Calculated properties

| crystal | space group | lab value | theory | atomic volume [Å³ per atom] |
|---|---|---|---|---|
| Ta2Nb2C3 (tantalum niobium carbide) | C2/m, #12 | - | DFT-r2SCAN | 12.5 |
| Sr2Ag4In3 intermetallic | Cmce, #64 | - | DFT-r2SCAN | 24.5 |
| Rh3AuAl4 intermetallic | P4/mmm, #123 | - | DFT-r2SCAN | 13.9 |
| Zr4CoGa3 intermetallic | Pmm2, #25 | - | DFT-r2SCAN | 18.6 |
| SrAgSb (strontium silver antimonide) | P6_3/mmc, #194 | volume = 27.93 Å³/atom (diffraction) | r2SCAN+rVV10 | 28.0 |
| RaSrCu2O4 (radium strontium copper oxide) | P4/mmm, #123 | - | r2SCAN+U | 14.6 |
| BaCu2Si3 (barium copper silicide) | Cmcm, #63 | - | DFT-r2SCAN | 19.0 |
| PdAuBi | I4mm | - | DFT-r2SCAN | 20.1 |
| CuCrSbO6 | P42nm | - | r2SCAN+U | 10.2 |
| Ca4Au5Ga3 intermetallic | Cm, #8 | - | DFT-r2SCAN | 21.6 |
| Li4RaP2 | R-3m | - | DFT-r2SCAN | 20.0 |
| AgAu2Zn2 | P4/mbm | - | DFT-r2SCAN | 16.4 |
| monoclinic germanium phosphide | - | volume = 20.75 Å³/atom (90 K, diffraction) | r2SCAN+rVV10 | 21.4 |
| Tl2CeNp2Se6 (thallium cerium neptunium selenide) | C2/m, #12 | - | r2SCAN+rVV10 | 32.2 |
| 6H-cesium nickel fluoride | P6_3/mmc, #194 | - | r2SCAN+U | 15.3 |
| Rb2PuHCl6 | P-1, #2 | - | r2SCAN+U | 30.8 |
| CuMn2O6 | P-31m | - | r2SCAN+U | 9.4 |
| Tl2Mn3Br8 (thallium manganese bromide) | C2/m, #12 | - | r2SCAN+U+rVV10 | 31.6 |
| C15H13Br2MnN3 | P-1, #2 | - | r2SCAN+rVV10 | 11.1 |
| Y5Si3 | I4/mcm | - | DFT-r2SCAN | 24.3 |
| Zr5S8 | C2/m | - | DFT-r2SCAN | 21.7 |
| V8CrAl2 intermetallic | C2/m, #12 | - | DFT-r2SCAN | 13.7 |
| Tl2OsCl4F2 | C2/m | - | r2SCAN+rVV10 | 22.5 |
| Ti5TaO12 (titanium tantalum oxide) | C2/m, #12 | - | r2SCAN+U | 10.7 |
| Co3InSn5 intermetallic | P6/mmm, #191 | - | DFT-r2SCAN | 20.6 |
| NiIn6Bi2 | P-62m | - | r2SCAN+rVV10 | 25.3 |
| TbAgPb intermetallic | P6_3mc, #186 | - | DFT-r2SCAN | 24.8 |
| K2Cd3O4 (potassium cadmium oxide) | C2/c, #15 | - | DFT-r2SCAN | 17.3 |
| TlCaBiF6 (thallium calcium bismuth fluoride) | P-31c, #163 | - | DFT-r2SCAN | 20.2 |
| MnPd3Au intermetallic | C2/c, #15 | - | DFT-r2SCAN | 15.4 |
| Ta2IrPd6 | C2/m | - | DFT-r2SCAN | 15.3 |
| Sr2Ir4SnAs3 | P-4m2 | - | DFT-r2SCAN | 19.4 |